formula & space group & system & functional & remark & result & experiment \\
\hline
GaInN₆Sc₄ & C2/m, no. 12 & - & DFT (PBEsol) & - & electron band mass 0.41 m_e & - \\
C₄Hf₂VW & Pmmm, no. 47 & - & r2SCAN meta-GGA & - & formation energy per atom -0.6 eV atom⁻¹ & - \\
Co₂Ge₂Ni & R3m, no. 160 & - & WC & - & mean density of states in a window of roughly ±0.2 eV centred on EF 0.497 states/eV per atom & - \\
AlCNb₂ & R3̄m, no. 166 & (0001) plane strained biaxially by +1.5% & HSE06 hybrid DFT & - & calculated band gap 0.0 eV & unstrained AlCNb2 (MAX phase, P63/mmc): band gap 0 eV (a metal, no gap) \\
MoRe₂S₃Se₂Te & Cm, no. 8 & - & evGW0@r2SCAN & - & calculated band gap 0.4 eV & - \\
C₃Ca₄Ir₂NPt₂ & Fmmm, no. 69 & constrained to the Sr₄Ir₂Pt₂C₃N lattice & r2SCAN meta-GGA & - & lowest optical phonon frequency at Γ (imaginary shown as negative) 37.77 1/cm & - \\
KLu₂NbO₆ & C2/m, no. 12 & - & r2SCAN meta-GGA & - & volume 13 A^3/atom & - \\
AlCd₂LiSe₄ & I4̄, no. 82 & under an applied pressure of 2 GPa & DSH & - & calculated smallest valence-to-conduction band gap at the same k-point 3.359 eV & - \\
WO3 & P-421m & -0.75% biaxial strain in the (001) plane & HSE06 hybrid DFT & - & volume 14 A^3/atom & unstrained WO3 (P21/c): volume 13.22 Å³/atom (diffraction) \\
wurtzite CdS & P63mc & -2% uniaxial strain along [11-20] & r2SCAN meta-GGA & - & volume 25 A^3/atom & unstrained CdS (P63mc): volume 25.12 Å³/atom (diffraction) \\
Ti3Ru & Immm & -1% biaxial strain in the (001) plane & DFT (PBEsol) & - & mean density of states in a window of roughly ±0.2 eV centred on EF 1.093 states/eV per atom; average Fermi velocity 2.799 10⁵ m/s; E(ε) − E(0) 2.809 meV/atom; mean in-plane stress σ∥ (positive = tensile) -2.983 GPa & - \\
CGe₇ & Amm2, no. 38 & +1.6% equibiaxial strain in (001), other strain components zero & r2SCAN meta-GGA & - & mean density of states in a window of roughly ±0.2 eV centred on EF 0.104 states/eV per atom; E(ε) − E(0) 5.867 meV/atom; mean in-plane stress σ∥ (positive = tensile) 2.831 GPa & - \\
ordered Rb₀.₈Na₀.₂H & R3̄m, no. 166 & - & optB88-vdW & - & calculated smallest valence-to-conduction band gap at the same k-point 2.687 eV & - \\
ClFH₄Mg₂Rb₂ & I4/mmm, no. 139 & - & vdW-DF2 & doubtful: the cell and its end members may not have kept one structure & formation energy referenced to the P4/mmm phases of RbMgH₂F and RbMgH₂Cl 26.73 meV/atom & - \\
Zr2PSeS & P2/m & - & optPBE-vdW & - & mean density of states in a window of roughly ±0.4 eV centred on EF 0.334 states/eV per atom; shear modulus (VRH average) 25.66 GPa; Young's modulus E in the Hill approximation 64.07 GPa; frequency of the highest optical mode at Γ in the computed cell 369.6 1/cm; formation energy referenced to the R3̄m phases of Zr₂PS₂ and Zr₂PSe₂ 0.155 meV/atom; Hill-averaged Poisson ratio 0.248 & - \\
CaLi₂Na₂P₂ & R3̄m, no. 166 & uniaxial [11̄00] strain of -0.8% & DFT (PBEsol) & doubtful & ⟨ε∞⟩ 7.801; static refractive index n(0) averaged over directions 2.793 & - \\
AsP₃Se₂Te₄ & Cm, no. 8 & - & PET-OMAD-S+D3(BJ) (machine-learned potential) & - & bulk modulus B 55 GPa & - \\
AsEu₂P₃Rh₄ & Amm2, no. 38 & - & PET-OMat-S (machine-learned potential) & - & bulk modulus B 81 GPa & - \\
NaAgF6 & R-3 & - & DFT (PBEsol) & without LO-TO splitting & ω_max(Γ) 623 1/cm & - \\
barium tungsten oxide & I4₁/amd, no. 141 & - & HSE06+BSE & - & binding energy Eb of the lowest-energy direct exciton 2.235 eV; lowest bright exciton energy 4.105 eV; BSE refractive index at 589 nm 1.798 & BaWO4 (I41/a): refractive index 1.84 \\
Co₄MgSc & F4̄3m, no. 216 & - & r2SCAN+rVV10 & - & mean density of states in a window of roughly ±0.4 eV centred on EF 0.861 states/eV per atom; degree of spin polarisation around EF -56.56 %; maximum atom-resolved spin moment 1.726 Bohr magnetons & - \\
GeO2 & I4/m & - & DD-r2SCANH & - & calculated band gap 6.7 eV & GeO2 (rutile, P42/mnm): band gap 4.68 eV (10 K, optical absorption) \\
PdNi2Ga & P4/mmm & - & DFT (PBEsol) & - & formation energy per atom -0.3 eV atom⁻¹ & - \\
LuGeTe3 & P-31m & - & r2SCAN+D3(BJ) & - & formation energy per atom -0.8 eV atom⁻¹ & - \\